Computed values

- amorphous 3:1:1 indium-gallium-zinc oxide, Ga atom (bonded to 5 O; 3.76 Å from the defect) at an O vacancy (charge 0; the missing O was bonded to 3 In; nearest metals In at 1.7 Å, In at 2.0 Å, In at 2.6 Å, Zn at 3.3 Å and In at 3.6 Å): LAK on r²SCAN geometries (remark: such values missed their lab check; a learned potential made the glass) ⁷¹Ga quadrupole coupling constant (C_Q) 13.1 MHz
- reaction GeHI2(g) + e⁻ → GeI2⁺(g) + H(g) + 2e⁻: ωB97M-V//ωB97X-D3(BJ) (remark: not checked against measurements) thermochemical threshold at 0 K 10.45 eV
- an adlayer of dmpd on Ru(0001), 1.02 nm² cell, dmpd: 2,4-dimethylpentadienyl: optB88-vdW//rev-vdW-DF2 (remark: not checked against measurements) ΔEf per adsorbate at 1.0 nm^-2 vs. CH4(g) and H2(g), mean 4.18 eV, ΔEf per adsorbate at 2.0 nm^-2 vs. CH4(g) and H2(g), mean 4.57 eV, ΔEf per adsorbate at 2.9 nm^-2 vs. CH4(g) and H2(g), mean 5.37 eV, ΔEf per adsorbate at 3.9 nm^-2 vs. CH4(g) and H2(g), mean 5.72 eV
- Sc2O3 in the amorphous state, one H2O molecule, lowest-energy site in one cell, centered 1.58 Å from the nearest atom of the pristine glass, shortest contact H–O 1.40 Å: PBE0-D3(BJ) on r²SCAN+rVV10 geometries (remark: not checked against measurements; a learned potential made the glass; bonds of the glass change; for the intact gas, which may also react with the glass) E_sol (vs. free gas, < 0 if bound) -0.42 eV
- MoIr3 (P63/mmc): GGA-PBEsol a-axis length 5.4799 Å, unit-cell edge length c 4.3706 Å; vs measured: a = 5.487, c = 4.385 Å (polycrystal, X-ray powder diffraction)
- InGaZnO4 in the amorphous state, O atom (of a hydroxyl; neighbours Ga at 1.98 Å (which has 5 O), In at 2.20 Å (6 O), Zn at 2.30 Å (5 O); H at 0.969 Å; 0.97 Å from the defect) at interstitial H (charge +1; as a hydroxyl; nearest metals Zn at 2.5 Å, Ga at 2.5 Å, In at 2.6 Å, Zn at 2.6 Å and In at 2.9 Å): r²SCAN with half a core hole (remark: such values missed their lab check; a learned potential made the glass; includes a lasting rearrangement of the glass) O K-edge XAS onset shift vs. the same atom in the defect-free structure 2.18 eV, O K-edge XAS centroid shift vs. the same atom in the defect-free structure 1.48 eV
- elementary step SiH2F2* + * → SiH2F* + F* on NbSi2(10-12) with Si termination: harmonic transition-state theory on RPBE//rev-vdW-DF2 log10 of the rate constant of the forward reaction in s⁻¹ at 200 °C 7.0, log10 of the rate constant of the forward reaction in s⁻¹ at 300 °C 8.0, log10 of the rate constant of the forward reaction in s⁻¹ at 400 °C 8.7, log₁₀(k_−1/s⁻¹), reverse step, per site with θ = 1 for each reacting adsorbate, T = 300 °C 8.4, log10 of the reaction probability per incident gas molecule at 300 °C -7.8
- monoclinic (P21/c) ZrO2 with Ga on 6.25% of the cation sites, Sc on 6.25% of the cation sites and compensating vacancies on 3.12% of the O sites, stress-free, one quasi-random Zr28Ga2Sc2O62 cell: LDA (remark: not checked against measurements) smallest pseudocubic lattice constant 5.095 Å, second-longest pseudocubic lattice parameter 5.142 Å, max(apc, bpc, cpc) 5.228 Å
- amorphous WO3 with 4.1 OH/nm² (model of the native oxide on W), reaction MoCl5 → MoCl4* + Cl* at a full inhibitor layer of (dimethylamino)trimethylsilane (bound by SiMe3(NMe2) + H* → SiC3H9* + C2H7N; 2.7 per nm²), less one molecule per cell,, simulation cell cross-section 1.46 nm²: HSE06-D3(BJ)//r²SCAN+rVV10 (remark: not checked against measurements; one patch of a glass that a learned potential made) ΔEr for forming the adsorbed products from the non-interacting reactants -1.03 eV
- wurtzite-structure GaN with 33.3% of its cation sites occupied by Sb, fully relaxed, single Ga32Sb16N48 SQS, single domain: GGA-PBEsol (remark: the same calculation in r2SCAN+rVV10 missed its lab check; functionals disagree widely) d33 -5.8 pm/V, effective piezoelectric coefficient d33,f of a clamped film along c -5.74 pm/V
- amorphous 2:1:3 indium-gallium-zinc oxide, Zn atom (bonded to 4 O; to 6 O without the defect; 2.44 Å from the defect) at interstitial H (charge +1; as a hydroxyl; nearest metals Zn at 2.4 Å, Zn at 2.4 Å, In at 2.7 Å, In at 2.8 Å and In at 2.8 Å): r²SCAN (remark: not checked against measurements; a learned potential made the glass; without the cell's charged background, about 0.2 eV higher per unit of positive charge; with the core hole its sign may differ) initial-state zinc 1s core-electron binding energy minus its mean value in the film without defects -0.30 eV, Zn 1s binding energy shift without final-state effects, relative to the same atom in the absence of the defect 0.18 eV
- rhodium (Fm-3m, cubic), cleavage through a sheet of interstitial H in the (111) plane, 4.0 H atoms/nm² (1 per 4 primitive surface cells), charge-neutral supercell, cleaved between atomic layers 2.19 Å apart: r²SCAN (remark: not checked against measurements) ideal work of separation to form two relaxed surfaces 3.99 J/m^2
- SiO2 in the amorphous state, one Ne atom, bottleneck geometry for a single cell: centre to nearest atom of the empty glass 2.3 Å, ring composition 6 Si and 6 O, shortest guest–glass separation Ne···O 2.51 Å: r²SCAN on r²SCAN+rVV10 geometries (remark: not checked against measurements; a learned potential made the glass) permeation energy barrier ΔE_perm (top of the easiest pathway through the glass, with the free gas as zero) 0.35 eV, energy barrier for diffusion along the easiest path through the glass (highest point minus lowest-energy site) 0.42 eV
- tetragonal P42/nmc HfO2 with Sm substituting 18.8% of the cation sites and charge-compensating vacancies on 4.69% of the O sites, fully relaxed, single Hf26Sm6O61 SQS: LDA (remark: not checked against measurements; the tetragonal cell is distorted, and is tetragonal only on average; nearer to cubic than to tetragonal) smallest pseudocubic lattice constant 5.092 Å, second-longest pseudocubic lattice parameter 5.093 Å, max(apc, bpc, cpc) 5.095 Å
- bare (10-10) face of AlN, N atom (in C4H12NSi; bonded to 2 C and Si, and to Al of the surface) of reacted SiMe2(NMe2)2 (split into C4H12NSi (on Al and N) and C2H6N (on Al)), at a coverage of 1.08/nm²: PBEsol ΔSCF on r²SCAN+rVV10 geometries (remark: its lab check passed, but had no case like this; other products may be lower) N 1s core ionization energy (relative to the vacuum level of the surface with no adsorbate, calibrated using one experimental peak) 404.70 eV, N 1s binding energy shift relative to the substrate peak 3.34 eV
- the gas-phase reaction ZnCl(OEt) → ZnCl(OH) + C2H4: transition-state theory on CCSD(T)//PBE0-D3(BJ) (remark: not checked against measurements) log10 of the HPL rate constant k∞ in s⁻¹ at 200 °C -15.0, log10 of the HPL rate constant k∞ in s⁻¹ at 300 °C -10.0, log10 of the HPL rate constant k∞ in s⁻¹ at 400 °C -6.5
- gaseous Ca(O2CH), name: (formato)calcium: ωB97M-V//ωB97X-D3(BJ) Ca 4s character of the vertically ionized orbital 83 %, portion of the vertically ionised orbital falling outside the shells occupied in the free atoms 12 %, root-mean-square orbital radius r_rms of the electron removed by vertical ionization 2.2 Å
- SiC (P63mc), V on Si's site at the single Shockley stacking fault (3,1) on (0001), 4H polytype, Zhdanov numbers counted towards the Si face, charge +1, relative to its cubic site in the bulk on the polar fault's lower-energy side: HSE06 on r²SCAN geometries (VASP) (remark: not checked against measurements; uncertain by about 0.005 eV from the potential step across the fault) site energy at 0.9 Å from the fault center toward the anion face (cubic stacking) 0.030 eV, relative energy of the site with local hexagonal stacking 1.6 Å from the fault midplane on the cation-face side 0.043 eV, site energy at 3.5 Å from the fault center toward the anion face (cubic stacking) 0.007 eV
- product-side complex along the gas-phase abstraction path from MoI4 + SiH3 to MoI3 + SiH3I, spin multiplicity 4: ωB97X-D3(BJ) S_rel (298 K, 1 bar, separated reactants as zero) -130.2 J/(mol K), Σq_Hirshfeld (atoms of reactant 1) -0.14 e, α minus β electron population on the first reactant's atoms 2.97
- gallium arsenide (F-43m, cubic), Cr on Ga's site at the As core of the 30° Shockley partial, Burgers vector 1/6⟨112⟩, line along ⟨110⟩, glide plane (111), core structure: glide set, with its core atoms paired along the line, one defect per 16.0 Å of line: r²SCAN shortest bond length of Cr at the dislocation core in the -1 charge state 2.49 Å, Löwdin atomic charge of Cr at the dislocation core (defect charge state -1) 0.82 e, Hirshfeld-projected atomic moment of chromium at the dislocation core for defect charge -1 3.68 Bohr magnetons, distance of the lowest-energy site from the dislocation core centre, charge state -1 2.2 Å, ΔV/V (Voronoi) of its most favorable site in the clean core (q = -1) 8.0 %
- the gas-phase ligand exchange Rh(C2H4)2Cp + AlCl3 → Rh(C2H4)2Cl + AlCpCl2: ωB97X-D3(BJ) R_Rh–C (reacting bond in reactant 1) 2.20 Å, MBO of the reacting Rh–C bond in reactant 1 1.83, Hirshfeld partial charge on the Rh atom of the first reactant 0.37 e, bond distance d(Al–Cl) (reactant 2, reacting bond) 2.07 Å, Mayer bond order of the reacting Al-Cl bond in the second reactant 1.27, Hirshfeld charge of the aluminum atom in the second reactant 0.54 e
- Si0.5Ge0.5(100)-(2×1), with one H on each dimer atom, band of the Hf-Si stretch of Si bonded to three Ge and Hf (mixed with the motion of the slab's own bonds; Hf-Cl stretch of Cl bonded to Hf; one mode per cell) at the reacting site after the step Si-H* + HfCl4 → Si-HfCl3* + HCl, 1.2 nm² cell: r²SCAN+rVV10 (remark: one random arrangement of the alloy; the product may have lower forms) avg. bond length (stretching bonds) 2.638 Å, Cartesian harmonic force constant k coupling the two atoms along their bond 7.6 eV/Å²
- wurtzite-structure GaN with 25% of its cation sites occupied by Sc, (0001) thin film, in-plane biaxial strain -1%, one Ga36Sc12N48 quasirandom supercell, homogeneous ferroelectric switching along the path through the planar h-BN-like configuration: GGA-PBEsol (remark: the same calculation in r2SCAN+rVV10 missed its lab check; real films switch at far lower fields) intrinsic switching field from the maximum slope of the energy path, forward 32.8 MV/cm, intrinsic switching field from the maximum slope of the energy path, backward 33.0 MV/cm
- auricupride (Cu3Au), Fuchs–Sondheimer p = 0, no grain-boundary scattering, averaged over orientations: RPBE + a Boltzmann size-effect model (remark: not checked against measurements; its bulk resistivity comes from a calculation that missed its lab check) 295 K resistivity of a square nanowire, 5 nm × 5 nm cross-section 21.8 μΩ-cm, 295 K resistivity of a square nanowire, 10 nm × 10 nm cross-section 12.6 μΩ-cm, 295 K resistivity of a square nanowire, 20 nm × 20 nm cross-section 7.93 μΩ-cm, 295 K resistivity of a square nanowire, 50 nm × 50 nm cross-section 5.08 μΩ-cm
- bare Ru(0001) vs. methylated a-SiO2 as a SiOCH model (2.8 nm⁻² Si-CH3, 1.4 nm⁻² OH), initial uptake of (2,4-dimethylpentadienyl)(ethylcyclopentadienyl)ruthenium after the inhibitor butanal (100 Pa; a layer with a one-molecule gap in each cell wherever it stays), precursor supplied at 10 Pa: transition-state theory on r²SCAN+rVV10 (no better than guessing on published processes) (remark: this method missed its lab check on sticking probabilities; first steps on ideal surfaces, not a film's selectivity; one patch of a glass that a learned potential made; the slab may have a lower form; this approach missed its lab check on selectivity; uptake on Ru(0001) may be too high; uptake on SiOCH may be too low) log10 of the ratio of the uptake rate on Ru(0001) to that on SiOCH at 250 °C 9.1, log10 of the ratio of the uptake rate on Ru(0001) to that on SiOCH at 350 °C 7.1
- amorphous HfO2 with 6.7 OH/nm², (cyclopentadienyl)tris(dimethylamido)hafnium adsorbed on a full inhibitor layer of trichloro(propyl)silane (bound by Si(nPr)Cl3 + H* → SiC3H7Cl2* + HCl; 2.5 per nm²), simulation cell cross-section 1.19 nm²: transition-state theory on rev-vdW-DF2//r²SCAN+rVV10 (remark: not checked against measurements; one patch of a glass that a learned potential made; with estimated vibrations) log10 of the rate constant for non-dissociative desorption in s⁻¹ at 150 °C 11.7
- MoCl4(g) → Mo(s) + 2 Cl2(g): ωB97M(2) with measured sublimation enthalpies (remark: the same calculation in ωB97M-V missed its lab check) ΔH_rxn(298 K) 3.64 eV
- gaseous HfCl3I, name: trichloroiodohafnium: binary-encounter-Bethe (BEB) theory on Hartree-Fock orbitals with an ωB97M-V threshold (remark: not checked against measurements; Hartree-Fock's electronic state may differ from DFT's) peak electron-impact total ionization cross section (TICS) 17.3 Å², electron energy at the ionization cross section maximum 66 eV
- Ta atom inserted into amorphous Cu50Ta50, initial guess: largest voids, structure relaxed, mean across sites: r²SCAN (remark: not checked against measurements; a learned potential made the glass) incorporation energy with respect to bulk Ta 0.88 eV
- unsupported (001) nanosheet comprising 4 cationic layers of orthorhombic Pca21-Hf0.5Zr0.5O2, polarized along c, alternating planes of hafnium and zirconium, F⁻ attached to the positive face and fluorine substituted for oxygen on the negative face, 1 of each per 26 Å²: one-shot HSE06 on r²SCAN+rVV10 orbitals and geometries (remark: not checked against measurements; rough, as the bare film leaves this phase) ΔE_rxn per surface charge pair for bare slab + HF → modified slab + H2O -1.238 eV
- isolated Cr⁰–La⁰ atom pair, lowest-energy spin-unrestricted solution found: scalar-relativistic r²SCAN (remark: spin-contaminated, so the true ground state's may differ) number of excess majority-spin electrons at a distance of 0.4 Å 1, number of excess majority-spin electrons at a distance of 2 Å 3, number of excess majority-spin electrons at a distance of 2.2 Å 3
- a-Si3N4 with an areal density of 4.3 per nm² for NH2 and 4.3 per nm² for NH, reaction N-H* + Hf(OiPr)4 → N-Hf(OiPr)3* + iPrOH (Hf(OiPr)4 = tetraisopropoxohafnium) at a full inhibitor layer of acetylacetone (enol) (bound by Hacac + NH2* → C5H7O2* + NH3; 3.4 per nm²), less one molecule per cell,, simulation cell cross-section 1.16 nm²: HSE06-D3(BJ)//r²SCAN+rVV10 (remark: not checked against measurements; crowded by its periodic images; from a constrained structure, not a true saddle; its edge-sharing tetrahedra may be unusually reactive; one patch of a glass that a learned potential made; the slab has a lower form) reaction barrier from the adsorbed state 2.98 eV